Simulation summary

Measurements on ZnSr2Ge2O7 (P-421m) find a band gap of 4.31 eV (powder, 295 K, diffuse reflectance).
Task: estimate the HSE06 result for ZnSr2Ge2O7 (P-421m).
Answer: computed Eg 5.03 eV